Simulation summary

* Ba3SrTa2O9 (P-3m1): r²SCAN lattice parameter a 5.962 Å, lattice parameter c 7.572 Å, theoretical density 7.164 g/cm^3, average nearest-neighbor distance 2.182 Å; vs observed: a = 5.95, c = 7.47 Å (powder)